Simulation summary

Zn2AuInSn2Te8 [P-4], temperature: 300 by r²SCAN+rVV10 => c-axis lattice thermal conductivity at 300 K from the Boltzmann transport equation with r2SCAN 0.78 W/mK
Ga3AlN4 [P-43m], temperature: 300 by DFT (r2SCAN) => c-axis lattice thermal conductivity at 300 K from the Boltzmann transport equation with r2SCAN 126.66 W/mK
InGa3N4 [P-43m], temperature: 300 by DFT (r2SCAN) => c-axis lattice thermal conductivity at 300 K from the Boltzmann transport equation with r2SCAN 93.72 W/mK; vs expt.: In0.25Ga0.75N (alloy, P63mc): thermal conductivity = 2.8 W/(m K) (film, 608 nm, 295 K, time-domain thermoreflectance)
monoclinic YScTe2Se2 [P21/c, monoclinic], temperature: 300 by DFT (r2SCAN) => c-axis lattice thermal conductivity at 300 K from the Boltzmann transport equation with r2SCAN 1.19 W/mK
hexagonal CdI (cadmium iodide) [P63/mmc, hexagonal], temperature: 300 by r²SCAN+rVV10 => c-axis lattice thermal conductivity at 300 K from the Boltzmann transport equation with r2SCAN 0.56 W/mK
ZnO [F-43m], temperature: 300 by DFT (r2SCAN) => c-axis lattice thermal conductivity at 300 K from the Boltzmann transport equation with r2SCAN 52.95 W/mK, ratio of lattice thermal conductivity to coefficient of linear thermal expansion at 300 K (r2SCAN) 14.27 MW/m; vs expt.: ZnO (P63mc): thermal conductivity = 55 W/(m K) (along c, 295 K, time-domain thermoreflectance)
orthorhombic SnAs2 (tin arsenide) [Pnma, orthorhombic], temperature: 300 by DFT (r2SCAN) => c-axis lattice thermal conductivity at 300 K from the Boltzmann transport equation with r2SCAN 2.85 W/mK
tetragonal ZnBeSe2 (zinc beryllium selenide) [P-4m2, tetragonal], temperature: 300 by DFT (r2SCAN) => c-axis lattice thermal conductivity at 300 K from the Boltzmann transport equation with r2SCAN 18.10 W/mK
orthorhombic TlCuSe4 (thallium copper selenide) [P212121, orthorhombic], temperature: 300 by r²SCAN+rVV10 => c-axis lattice thermal conductivity at 300 K from the Boltzmann transport equation with r2SCAN 0.28 W/mK
orthorhombic gallium monoxide [Pnnm, orthorhombic], temperature: 300 by DFT (r2SCAN) => c-axis lattice thermal conductivity at 300 K from the Boltzmann transport equation with r2SCAN 29.48 W/mK
Be3SiAs2Po2 [P-4m2], temperature: 300 by r²SCAN+rVV10 => c-axis lattice thermal conductivity at 300 K from the Boltzmann transport equation with r2SCAN 20.94 W/mK
hollandite TiO2 [I4/m], temperature: 300 by DFT (r2SCAN) => c-axis lattice thermal conductivity at 300 K from the Boltzmann transport equation with r2SCAN 8.94 W/mK; vs expt.: TiO2 (P42/mnm): thermal conductivity = 9.3 W/(m K) (along c, 295 K, time-domain thermoreflectance)